Cr2Tl (I4/mmm), neutral Tl-on-Cr antisite, 27-atom cell, Tl-rich by r2SCAN meta-GGA → ΔEf 3.65 eV
IrCoGeSi (P21), (100) surface, 4.6 Å film by optB88-vdW → E_vac − EF 4.68 eV
AsSbCl3I3, sheet by MS2 (remark: doubtful) → ionization potential (IP) 7.06 eV
Sn3SiGe4 (P3m1), neutral Ge-on-Si antisite, 32-atom cell by GGA-PBEsol → mean outward relaxation of the nearest neighbours around the defect 0.033 Å, largest displacement of a host atom 0.036 Å
Ag5CuSn2 (Pm) by r2SCAN meta-GGA → formation enthalpy 0.06 eV per atom
(010) WZrSi2 surface (No. 26), 5.0 Å thick by optB88-vdW (remark: doubtful: it includes the strain energy of another functional's geometry) → surface energy per unit area 1.83 J/m^2
(100) In3NAs2 surface (No. 44), 8.0 Å thick by WC → surface energy per unit area 0.58 J/m^2
(010) ordered Ga0.4Al0.6As0.6Sb0.4 surface (No. 8), 8.4 Å thick by GGA-PBE → average distance from each atom to its closest neighbor 2.513 Å, film thickness measured between the outermost atomic centers 7.204 Å, minimum nearest-neighbour distance 2.457 Å
VSn2SSe5 (No. 8) by r2SCAN+rVV10 → V/N 24.4 Å³ per atom
(100) ordered RuGe0.5Si0.5 surface (No. 4), 14.3 Å thick by PET-MAD-S 1.6+D3(BJ) (machine-learned potential) → surface energy per unit area 2.41 J/m^2
CrO2, film, in (001) orientation,, ca. 7 Å thick by GGA-PBEsol → a-axis lattice constant 6.214 Å, unit-cell parameter b 6.214 Å, average distance from each atom to its closest neighbor 1.776 Å, thickness excluding van der Waals radii 6.234 Å
MgGeO3 (C2/m), (100) surface, 6.2 Å film by revPBE → calculated energy gap 3.74 eV [lab value: bulk MgGeO3 (Pbca): optical gap = 5.68 eV (polycrystal, 295 K, diffuse reflectance)]